r²SCAN+rVV10 gives Tl$_{2}$AgSbSe$_{4}$ in R3m a rigidity modulus of 20 GPa and an E of 53 GPa. the RPA on formation and cohesion (on PBEsol's orbitals) gives MgPtSi in Pnma a random-phase-approximation (RPA) formation energy of -0.71 eV per atom. r²SCANh gives SnO2 in P-31m a V/N of 11.7 Å³/atom. Experimentally, SnO2 (P42/mnm) has a volume of 11.91 Å³/atom (diffraction). r²SCAN predicts that V$_{2}$Fe$_{3}$IrBe$_{2}$ in Pn$\bar{3}$m has a V/N of 10.8 Å³/atom.